Computed values

Task: estimate the r2SCAN result for hcp Au (space group P6_3/mmc, hexagonal) (remark: doubtful).
Answer: DOS within ~0.4 eV of EF 0.285 states/eV per atom

Q: What does PBEsol give for Al4MnNi3 (space group P4/mmm, tetragonal)?
A: The magnetic moment per atom is 0.24 μ_B/atom.

Task: estimate the PBE+D3(BJ) result for AgAuInSn (space group Pmm2, orthorhombic) (superlattice, 1/1 stacking).
Answer: DOS within ~0.4 eV of EF 0.335 states/eV per atom

Q: What does rigid-ion Morse (force field) give for O4SnTi (space group P-42_1m, tetragonal) (superlattice, 2/2 stacking)?
A: The bulk modulus K is 220 GPa.

Q: What does PBE give for Fe2S2SeTe (space group Pm, monoclinic) (superlattice, 1/1 stacking) (remark: doubtful: it includes the strain energy of another functional's geometry)?
A: The ΔEf is -0.32 eV atom⁻¹.

Task: estimate the PBE result for CsHf2LaO6 (space group Amm2, orthorhombic).
Answer: volumetric mass density 8.175 g cm⁻³, mean distance to the closest neighbouring atom 2.214 Å, lattice constant a 8.363 Å, b-axis length 5.912 Å, unit cell dimension c 5.956 Å and mean bond length at the Hf site for 6-fold coordination 2.111 Å

Task: estimate the PBE result for MgOSe (space group R3m, rhombohedral) (remark: doubtful: it includes the strain energy of another functional's geometry).
Answer: ΔEf -1.10 eV atom⁻¹

Task: estimate the HSE06@PBE result for a two-dimensional crystal of ordered In0.5Ga0.5S (bilayer, 180° twist, S on top of Ga) (remark: doubtful).
Answer: conduction band minimum below the vacuum level 3.95 eV

Q: What does PBE give for RhPt (space group P4/mmm) (3 + 3 superlattice)?
A: The volumetric mass density is 16.68 g cm⁻³, the mean distance to the closest neighbouring atom is 2.722 Å, the lattice constant a is 2.747 Å, the unit cell dimension c is 11.79 Å, the mean bond length at the Pt site for 12-fold coordination is 2.788 Å and the mean bond length at the Rh site for 12-fold coordination is 2.728 Å.

Q: What does r2SCAN give for Ge2Si2TiV (space group P2, monoclinic) (superlattice, 2/2 stacking)?
A: The ΔEf is -0.33 eV atom⁻¹.

Task: estimate the LDA result for a two-dimensional crystal of BiSbSeTe2 (remark: doubtful).
Answer: conduction band minimum below the vacuum level 5.01 eV

Task: estimate the LDA result for a two-dimensional crystal of AsBrCd2 (bilayer, 180° twist, Cd on top of Br) (remark: doubtful).
Answer: E_vac − EF 4.80 eV

Q: What does PBEsol give for CoMnNi3Pt3 (space group Pmmm, orthorhombic) (superlattice, 2/2 stacking)?
A: The calculated band gap Eg is 0.00 eV.

Q: What does MACE-MPA-0 (machine-learned potential) give for ordered Mg0.5Cd0.5O (space group Cm, monoclinic)?
A: The bulk modulus K is 94 GPa.

Q: What does r²SCAN+rVV10 give for AgCo2CuSn4 (space group P2/m, monoclinic)?
A: The DOS within ~0.4 eV of EF is 0.581 states/eV per atom.

Task: estimate the PBE+D3(BJ) result for S2Se2SnZr (space group P3m1, trigonal) (superlattice, 4/4 stacking) (remark: doubtful: the gap is so narrow that the bands may be inverted).
Answer: hole eff. mass (directional harmonic avg.) 0.260 mₑ

Q: What does PBE give for CNTa2 (space group P-62m, hexagonal) (superlattice, 2/2 stacking)?
A: The DOS within ~0.4 eV of EF is 0.311 states/eV per atom.

Q: What does PBE+D3(BJ) give for a two-dimensional crystal of MoSe2 (double layer, interlayer rotation 180°, Se–Se eclipsed across the interface)?
A: The calculated band gap Eg is 1.41 eV.

Q: What does MACE-MPA-0 (machine-learned potential) give for Al4HfSb4ScV2 (space group C222, orthorhombic) (superlattice, 1/1 stacking)?
A: The ΔEf is -0.10 eV atom⁻¹.

Task: estimate the PBE result for Li2SrTaNbO7 (space group I4mm) (1 + 1 superlattice).
Answer: effective mass of electrons 0.45 mₑ

Experiment gives LaO3Ti (Pm-3m) a volume of 12.05 Å³/atom (diffraction).
Task: estimate the PBE result for cubic LaO3Ti.
Answer: atomic volume 12.4 Å^3/atom

Task: estimate the vdW-DF2 result for a sheet of ScSbSeTe2 (two layers, parallel, Te over Te) (remark: doubtful: the smearing may have much effect on the result).
Answer: ionization potential (IP) 5.88 eV

Q: What does Stillinger-Weber (force field) give for S2SeTeZn4 (space group P-4m2, tetragonal) (superlattice, 1/1 stacking)?
A: The elastic modulus C44 is 40.72 GPa.

Q: What does r²SCAN+rVV10 give for AgCu3Ni2AlSn (space group Pmm2) (1 + 1 superlattice)?
A: The DOS within ~0.4 eV of EF is 0.447 states/eV per atom.

Q: What does PBE+D3(BJ) give for a two-dimensional crystal of SSeTa (bilayer, 0° twist, Se atop Ta)?
A: The DOS within ~0.2 eV of EF is 0.768 states/eV per atom and the bilayer binding energy is 0.536 J/m2.

Q: What does PET-OMat-S (machine-learned potential) give for HfZrNb2N4 (space group Pmc21) (2 + 2 superlattice)?
A: The G_VRH is 145.5 GPa, the Young's modulus (Voigt–Reuss–Hill average) is 372.0 GPa, the VRH Poisson's ratio is 0.278, the speed of sound (longitudinal, polycrystalline) is 7.118 km/s, the polycrystalline shear wave velocity is 3.945 km/s and the Debye characteristic temperature from elastic data is 582.1 K.

Task: estimate the PBEsol result for Ge6PbSi4Sn (space group Pmm2, orthorhombic) (superlattice, 2/2 stacking).
Answer: mean bond length at the Pb site for 4-fold coordination 2.679 Å

Q: What does PBEsol give for PbSSnTe (space group R3m, rhombohedral) (remark: doubtful: the gap is so narrow that the bands may be inverted)?
A: The effective mass of electrons is 0.12 mₑ.

Task: estimate the PBE+D3(BJ) result for a sheet of ZrSSe (two layers, turned 180°, S over Zr).
Answer: lattice constant a 3.696 Å, mean distance to the closest neighbouring atom 2.601 Å, geometric thickness (center to center of the outermost atoms) 9.050 Å and interlayer separation d (center to center) 5.997 Å

Task: estimate the PBE result for AgCo6Ir (space group P-3m1, trigonal) (superlattice, 2/2 stacking).
Answer: volumetric mass density 11.08 g cm⁻³, mean distance to the closest neighbouring atom 2.479 Å, lattice constant a 5.217 Å, unit cell dimension c 8.312 Å, mean bond length at the Ir site for 12-fold coordination 2.592 Å and mean bond length at the Ag site for 12-fold coordination 2.632 Å

Q: What does LDA give for CrFeN2 (space group P3m1, trigonal) (remark: doubtful: it includes the strain energy of another functional's geometry)?
A: The ΔEf is -0.49 eV atom⁻¹.

Task: estimate the MACE-MPA-0 (machine-learned potential) result for NbRu2Ti (space group P4/mmm, tetragonal).
Answer: atomic volume 15.3 Å^3/atom